DFT results

At the r²SCAN+rVV10 level, titanium bismuth iron oxide (TiBi2FeO6) in R3, no. 146 shows a maximum spin magnetic moment on a single atom of 3.497 Bohr magnetons. According to PBEsol, the Sc-Mn-Sn compound ScMn6Sn6 in P6/mmm, no. 191 has a maximum spin magnetic moment on a single atom of 2.265 Bohr magnetons. In experiments on ScMn6Sn6 (P6/mmm), the ordered moment is 2.19 μB (for Mn, 2 K, neutron diffraction). According to PBEsol+SOC, K2OsBr6 (potassium hexabromoosmate) in C2/m, no. 12 has a maximum spin magnetic moment on a single atom of 1.001 Bohr magnetons and a highest atom-resolved orbital moment m_L in absolute value of 0.357 Bohr magnetons. At the LDA+U level, a (110) slab of potassium plutonium chloride (K2PuCl6) in C2/m, no. 12 (11.7 Å thick layer) shows a maximum spin magnetic moment on a single atom of 3.996 Bohr magnetons.